First-principles data

formula  theory  cell volume per atom [Å^3/atom]  lab value
baryte (BaO4S)  LDA  13.6  volume = 14.45 Å³/atom (diffraction)